First-principles data

| Crystal | Space group | Case | Functional | Remark | Result | measured |
|---|---|---|---|---|---|---|
| C4 Nb3 Zr1 | R-3m, rhombohedral | - | DFT (PBE) | - | density of electronic states g(E) within roughly 0.4 eV on either side of the Fermi level 0.324 states/eV per atom | - |
| Mo1 Ta2 W2 | Fmm2, orthorhombic | (010) facet, d_slab = 9.1 Å | DFT (PBEsol) | - | computed band gap 0.00 eV | - |
| CuPt-ordered Al₀.₅Ga₀.₅As | R3m, rhombohedral | (11-20) facet, d_slab = 10.0 Å | r2SCAN meta-GGA | - | computed direct band gap 1.480 eV | - |
| ordered Mg₀.₂Zn₀.₈S | I-4, tetragonal | (100) facet, d_slab = 4.3 Å | DFT (PBE) | doubtful: it includes the strain energy of another functional's geometry | surface formation energy 0.69 J/m2 | - |
| Mo3 S4 Se2 | - | sulfur-site iodine (site 3 of 4) in a sheet, 1 out of 12 | PBE0@PBE | doubtful | electron affinity (EA) 3.19 eV | - |
| Al1 Ga1 In1 P1 Sb2 | C222₁, orthorhombic | - | DFT (PBEsol) | - | mean atomic volume 27.4 Å3/atom | - |
| reidite (ZrSiO₄) | I4₁/a, tetragonal | - | r2SCAN meta-GGA | - | mean atomic volume 9.9 Å3/atom | volume = 10.09 Å³/atom (diffraction) |
| CsK2RbI2Br2 | I-4m2 | - | DFT (PBE) | - | cell parameter a 7.316 Å; lattice parameter c 14.31 Å | - |